Simulation summary

PBE+D3(BJ) run on 6H-SiC (P6₃mc), started as P63mc (form 2) finished: volume per atom = 10.3 Å^3/atom [measured: volume 10.36 Å³/atom (6-layer polytype, diffraction)]
DFT-PBEsol run on ordered GeSe₀.₈Te₀.₂ (C2/m), at 1.5 GPa finished: volume per atom = 21.7 Å^3/atom
DFT-PBEsol run on KLaTiO4 (P4/nmm), +2% biaxial strain in the (001) plane finished: volume per atom = 14.2 Å^3/atom [measured: unstrained KLaTiO4 (P4/nmm): volume 14.20 Å³/atom (298 K, diffraction)]
rigid-ion Morse (force field) run on Ba₃Zr₂TiO₉ (P4/mmm), +0.5% uniaxial strain along [110] finished: volume per atom = 14.2 Å^3/atom
PBE+U run on CuCrO₃ (Cc) finished: volume per atom = 10.8 Å^3/atom
SevenNet-l3i5 (machine-learned potential) run on Pt₂Ru₃ (I4/mmm) finished: volume per atom = 14.7 Å^3/atom
MACE-MPA-0 (machine-learned potential) run on WHfO₄ (Cmmm) (remark: doubtful: it relaxed to a cell whose proportions differ from the given one's by over 8%) finished: volume per atom = 12.7 Å^3/atom
DFT-r2SCAN run on AgCuAl₆ (P6̄m2), at 2.5 GPa finished: volume per atom = 16.2 Å^3/atom
SevenNet-l3i5 (machine-learned potential) run on Ge₃ZrO₈ (Amm2) finished: volume per atom = 11.1 Å^3/atom
DFT-r2SCAN run on CSi₇ (P3m1) finished: volume per atom = 17.6 Å^3/atom
PET-OMAD-S+D3(BJ) (machine-learned potential) run on ordered AlP₀.₇₅As₀.₂₅ (Amm2), +2.4% uniaxial strain along [010] finished: volume per atom = 20.7 Å^3/atom
DFT (LDA) run on rhombohedral Sb₂Se₃ (R3̄m) finished: volume per atom = 25.6 Å^3/atom [measured: Sb2Se3 (Pnma): volume 27.09 Å³/atom (diffraction)]
DFT-PBE run on CdZn2S3 (R3), +1% biaxial strain in the (0001) plane finished: volume per atom = 22.3 Å^3/atom
WC run on Cu2AgSn (Fm-3m) finished: volume per atom = 15.4 Å^3/atom
DFT-PBE run on MgZnO2 (Cm), P3m1 order finished: volume per atom = 12.3 Å^3/atom
GFN1-xTB (tight binding) run on PtNi₇Si₈ (Cm), at 2.5 GPa (remark: doubtful: it relaxed to a cell whose proportions differ from the given one's by over 8%) finished: volume per atom = 13.9 Å^3/atom
DFT-PBEsol run on Sn₃Bi₂ (Pn3̄m) finished: volume per atom = 37.4 Å^3/atom
GFN1-xTB (tight binding) run on Sn3SiGe4 (Cm), +1% biaxial strain in the (001) plane finished: volume per atom = 27.1 Å^3/atom
DFT-PBE run on ordered Al₀.₅In₁.₅O₃ (R3), -1.6% biaxial strain in the (11-20) plane finished: volume per atom = 11.7 Å^3/atom
PET-OMAD-S (machine-learned potential) run on Ta₂W₃Ge₅Si₅ (Cm), -3.6% uniaxial strain along [010] finished: volume per atom = 14.2 Å^3/atom
PET-OMat-S (machine-learned potential) run on WMo2 (Fmmm), +1.5% uniaxial strain along [001] finished: volume per atom = 16.0 Å^3/atom
DFT-PBEsol run on anatase TiO2 (I41/amd), +2.4% biaxial strain in the (001) plane finished: volume per atom = 11.5 Å^3/atom [measured: unstrained TiO2 (I41/amd): volume 11.36 Å³/atom (diffraction)]
rev-vdW-DF2 run on moncheite (PtTe₂), +2% uniaxial strain along [0001] finished: volume per atom = 25.4 Å^3/atom [measured: unstrained PtTe2 (P-3m1): volume 24.43 Å³/atom (diffraction)]
DFT (LDA) run on Mg₂Pb (P3̄m1) finished: volume per atom = 24.4 Å^3/atom [measured: Mg2Pb (Fm-3m): volume 26.62 Å³/atom (diffraction)]